DFT results

compound & symmetry & system & method & remark & theoretical E$_{gap}$ [eV] & experiment \\
\hline
Hf$_3$Zr$_3$MnInBi & P-6 & 1:1 superlattice & DFT-HSE06 & - & 0.00 & - \\
NiPt$_2$Zn & P4/mmm & - & DFT-r2SCAN & - & 0.00 & - \\
ordered ZnSe$_{0.5}$S$_{0.5}$ & P4/mmm & 1:1 superlattice & DFT (LDA) & - & 0.00 & - \\
MgAl$_2$S$_4$ & I-4 & - & DFT (LDA) & - & 3.23 & MgAl2S4 (Pnma): optical gap 4.33 eV (at 13 K, by optical absorption, on a single crystal) \\
HfNbMn$_2$ & P4/mmm & - & DFT (LDA) & - & 0.00 & - \\
tetragonal YSi$_2$ & - & - & DFT-HSE06 & - & 0.00 & YSi2 (phase not stated): band gap 0 eV (metallic, no gap) \\
La$_2$SeSF$_2$ & P4mm & 1:1 superlattice & TPSSh & - & 1.91 & - \\
LiHg2InSe2S2 & C2 & 1 + 1 superlattice & rSCAN & - & 0.94 & - \\
ordered Zr$_{0.5}$Hf$_{0.5}$O$_2$ & I4$_1$/a & - & DFT-HSE06 & doubtful: a label or description may not fit the structure that was computed & 5.96 & - \\
VCrPt$_2$ & P4/mmm & 1:1 superlattice & DFT-PBEsol & - & 0.00 & - \\
MnCr & P4/mmm & 3:3 superlattice & DFT-r2SCAN & doubtful & 0.00 & - \\
Sc$_6$Ru$_4$FeCo & P4/mmm & 1:1 superlattice & DFT-HSE06 & - & 0.00 & - \\
BaAgS$_2$ & Cmcm & - & DFT-HSE06 & - & 0.00 & - \\
cubic CaF$_2$ & - & - & DFT-HSE06 & - & 9.35 & band gap 12.0 eV \\
NbS$_2$H & - & 2D form, bilayer, 0° twist, S atop S & HSE06+D3 & - & 2.92 & - \\
Mn$_2$CoGa & F-43m & - & PBEsol+DMFT & - & 0.00 & band gap 0 eV (metallic, no gap) \\
Ca$_4$Pt$_4$AlCd & Pmmm & 1:1 superlattice & optB88-vdW & - & 0.00 & - \\
VSe$_2$H & - & 2D form, double layer, interlayer rotation 180°, Se at the H top site & HSE06+D3 & - & 1.92 & - \\
Lu$_2$MnNi$_2$ & Immm & - & N12 & - & 0.00 & - \\
Y$_4$PdAuPb$_2$ & P-1 & 2:2 superlattice & OFR2 & - & 0.00 & - \\
GeSe2 & P21/c & - & HSE06+D3 & - & 2.47 & GeSe2 (amorphous): optical gap 2.2 eV (optical absorption) \\
ordered KIn$_{0.5}$Ga$_{0.5}$S$_2$ & P1 & 2:2 superlattice & DFT-HSE06 & doubtful: the cells may differ in a second way, such as a distortion that only some of them made, so their differences needn't come from the stated change & 3.65 & - \\
ordered Na$_{0.5}$Li$_{0.5}$BC & P-3m1 & 1:1 superlattice & PBE0@PBE & - & 2.56 & - \\
3R-WS2 & R3m & - & SCAN & - & 1.18 & optical gap 2.07 eV (3R) \\
β-PbO & Pbcm & - & DD-RSH-CAM & - & 3.24 & band gap 2.8 eV (massicot) \\
NbPd4 & I4/m & - & BEEF-vdW & - & 0.00 & - \\
SrCaPd$_2$Ga & P2 & 2:2 superlattice & DFT-HSE06 & - & 0.00 & - \\
antiperovskite Sr$_3$SnO & Pm-3m & - & BEEF-vdW & - & 0.00 & - \\
TiPdGe & Pnma & - & PBEsol+DMFT & - & 0.00 & - \\
Hf$_4$CuZnGa$_2$ & R-3m & - & optB88-vdW & - & 0.00 & - \\
ordered Rb$_{0.5}$K$_{0.5}$O & Aem2 & 1:1 superlattice & DFT-HSE06 & - & 3.84 & - \\
NdCo2Cd & Pmma & - & GAM & - & 0.00 & - \\